With MACE-MPA-0+D3(BJ) (machine-learned potential), we obtain for Li3NbSeTe3 (R3m) a cell volume per atom of 32 Å³ per atom.
Calculations on indium gallium selenide (InGaSe3) (P63/mmc) with r2SCAN yield a cell volume per atom of 25 Å³ per atom.
With r2SCAN, we obtain for intermetallic VNbTiRu3 (P4mm) a cell volume per atom of 15 Å³ per atom.
With LDA+U, we obtain for rubidium uranium oxide (RbUO3) (Pm-3m) a cell volume per atom of 16 Å³ per atom. In experiments on it, the volume is 16.15 Å³/atom (diffraction).
With PET-OMat-S (machine-learned potential), we obtain for IrCo3 (Imm2) a cell volume per atom of 12 Å³ per atom.
Calculations on Pb4CdSe2Te3 (I4mm) with PET-OMat-S (machine-learned potential) yield a cell volume per atom of 32 Å³ per atom.
Calculations on LaYbH2O4 (Pm) with PBEsol yield a cell volume per atom of 11 Å³ per atom.
With PBEsol, we obtain for intermetallic Pt5Zn3 (Cmmm) (+1% strain applied along the [001] axis) a cell volume per atom of 14 Å³ per atom.
Calculations on InSc2Al4N7 (R3m) (+2% biaxial strain in the (0001) plane) with r2SCAN yield a cell volume per atom of 13 Å³ per atom.
Calculations on intermetallic Nb10V (C2/m) with GFN1-xTB (tight binding) yield a cell volume per atom of 18 Å³ per atom.
Calculations on In7GaSb5As3 (P3m1) (at 4 GPa) with MACE-MPA-0+D3(BJ) (machine-learned potential) yield a cell volume per atom of 30 Å³ per atom.
Calculations on CuZnP2O7 (C2/c) with r2SCAN yield a cell volume per atom of 11 Å³ per atom.
With PBEsol, we obtain for intermetallic VNi2Al (P4/mmm) ((001) in-plane biaxial strain of -1%) a cell volume per atom of 12 Å³ per atom.
With PET-OMAD-S (machine-learned potential), we obtain for BaPd2AsSb (I4/mmm) a cell volume per atom of 22 Å³ per atom.
Calculations on intermetallic NbCo4Pt (F-43m) ((001) in-plane biaxial strain of -1.5%) with LDA yield a cell volume per atom of 11 Å³ per atom.
With PBEsol, we obtain for Ga2BiSbO8 (Immm) a cell volume per atom of 11 Å³ per atom.
Calculations on intermetallic Ca2Pt2Hg (Immm) with vdW-DF3-opt2 yield a cell volume per atom of 22 Å³ per atom.
Calculations on LuScC3N6 (R3) with r2SCAN yield a cell volume per atom of 14 Å³ per atom.
Calculations on intermetallic PdAuIn4 (P4/mmm) with r2SCAN yield a cell volume per atom of 23 Å³ per atom.
Calculations on Ac2SeH4 (R-3m) with HSE06 yield a cell volume per atom of 17 Å³ per atom.
With PBEsol, we obtain for CaAu3Ni2 (P6/mmm) a cell volume per atom of 17 Å³ per atom.
Calculations on β-TeO2 (at 2 GPa) with HSE06+D3 yield a cell volume per atom of 15 Å³ per atom. In the lab, TeO2 (Pbca) at ambient pressure shows a volume of 15.36 Å³/atom (diffraction).
Calculations on titanium vanadium telluride (Ti2VTe4) (P-1) ((001) in-plane biaxial strain of +2.4%) with CHGNet 0.3.0 (machine-learned potential) yield a cell volume per atom of 25 Å³ per atom.
Calculations on titanium tantalum thallium carbide (Ti3TaTl2C2) (P3m1) with PBEsol yield a cell volume per atom of 15 Å³ per atom.